SiSeCl2 (C2/m) by rev-vdW-DF2 -> volume per atom 23 Å^3/atom
YSc3In3N7 (R3m) by PBEsol -> volume per atom 12 Å^3/atom
rutile MnF2 (P42/mnm), +2.4% biaxial strain in the (001) plane by PBEsol (remark: not the ground state) -> volume per atom 14 Å^3/atom; vs measured: unstrained MnF2 (P42/mnm): volume = 13.11 Å³/atom (diffraction)
tetragonal Cs<sub>2</sub>Sr<sub>2</sub>Cl<sub>3</sub>Br<sub>3</sub> (P-4m2) by PET-OMAD-S (machine-learned potential) -> volume per atom 38 Å^3/atom
zinc selenide ZnSe by LDA -> volume per atom 22 Å^3/atom; vs measured: volume = 22.76 Å³/atom (diffraction)
hexagonal intermetallic AgTiAl<sub>2</sub> (P-6m2) by EAM (force field) (remark: doubtful: it relaxed to a cell whose proportions differ from the given one's by over 8%) -> volume per atom 17 Å^3/atom
rhombohedral platinum nickel telluride PtNiTe<sub>2</sub> (R3m) by PBE+D3(BJ) -> volume per atom 21 Å^3/atom
tetragonal ordered ZnSe<sub>0.5</sub>Te<sub>0.5</sub> (P-4m2) by PBE+D3 -> volume per atom 25 Å^3/atom
L12 Cu<sub>3</sub>Zn by SevenNet-l3i5 (machine-learned potential) -> volume per atom 12 Å^3/atom
Mg2Pb (Fm-3m), +1% uniaxial strain along [110] by EAM (force field) -> volume per atom 31 Å^3/atom; vs measured: unstrained Mg2Pb (Fm-3m): volume = 26.62 Å³/atom (diffraction)
NiRu2Zn (P4/mmm) by PBEsol -> volume per atom 13 Å^3/atom
rhombohedral cobalt nickel silicide CoNiSi<sub>4</sub> (R-3m), -0.8% isotropic strain within the (0001) plane by PBEsol -> volume per atom 13 Å^3/atom
Sc2YN3 (I4/mmm), +0.8% biaxial strain in the (001) plane by PBEsol -> volume per atom 12 Å^3/atom
rhombohedral Ti<sub>4</sub>HfCN<sub>4</sub> (R3m), [11-20] axis strained uniaxially by +2% by PET-MAD-S 1.6 (machine-learned potential) -> volume per atom 10 Å^3/atom
ζ′-Au<sub>5</sub>Sn, [1-100] axis strained uniaxially by -4.5% by PBE -> volume per atom 19 Å^3/atom; vs measured: unstrained Au5Sn (R32): volume = 17.88 Å³/atom (diffraction)
orthorhombic In<sub>2</sub>AlN<sub>2</sub>Sb (Imm2) by PBEsol -> volume per atom 19 Å^3/atom